Simulation summary

BaSi6ON8 (space group Pnnm), gap: G0W0, wavelength: 589, thickness: 500 / G0W0 from r²SCAN / calculated G0W0 band gap to which the spectrum is shifted: 5.66 eV
Ba2AlH7 (space group C2/c), gap: G0W0, wavelength: 589, thickness: 500 / G0W0 from r²SCAN / calculated G0W0 band gap to which the spectrum is shifted: 5.06 eV
Li2In2GeSe6 (space group Cc), gap: G0W0, wavelength: 589, thickness: 500 / G0W0 from r²SCAN / calculated G0W0 band gap to which the spectrum is shifted: 2.71 eV; vs lab value: band gap = 2.3 eV
MoSi2P4 (space group P63/mmc), gap: G0W0, wavelength: 808, thickness: 500 / G0W0 from r²SCAN / calculated G0W0 band gap to which the spectrum is shifted: 1.20 eV
hexagonal perovskite Ba5Ta4O15, gap: G0W0, wavelength: 589, thickness: 500 / G0W0 from r²SCAN / calculated G0W0 band gap to which the spectrum is shifted: 5.09 eV; vs lab value: band gap = 4.5 eV (powder, diffuse reflectance)
K3P (space group P63/mmc), gap: G0W0, wavelength: 589, thickness: 500 / G0W0 from r²SCAN / calculated G0W0 band gap to which the spectrum is shifted: 1.10 eV
ZnSc2S4 thiospinel, gap: G0W0, wavelength: 589, thickness: 500 / G0W0 from r²SCAN / calculated G0W0 band gap to which the spectrum is shifted: 2.05 eV; vs lab value: band gap = 2.1 eV (powder, 300 K, optical)
La3NSe3 (space group Pnma), gap: G0W0, wavelength: 589, thickness: 500 / G0W0 from r²SCAN / calculated G0W0 band gap to which the spectrum is shifted: 2.26 eV
Ga5Al(BO3)6 (space group P-1), gap: G0W0, wavelength: 265, thickness: 500 / G0W0 from r²SCAN / calculated G0W0 band gap to which the spectrum is shifted: 7.60 eV
triclinic CaGe2O5, gap: G0W0, wavelength: 589, thickness: 500 / G0W0 from r²SCAN / calculated G0W0 band gap to which the spectrum is shifted: 5.47 eV
LiInP2Se6 (space group P-31c), gap: G0W0, wavelength: 475, thickness: 500 / G0W0 from r²SCAN / calculated G0W0 band gap to which the spectrum is shifted: 2.23 eV
Na2SrSe2 (space group P-3m1), gap: G0W0, wavelength: 589, thickness: 500 / G0W0 from r²SCAN / calculated G0W0 band gap to which the spectrum is shifted: 4.30 eV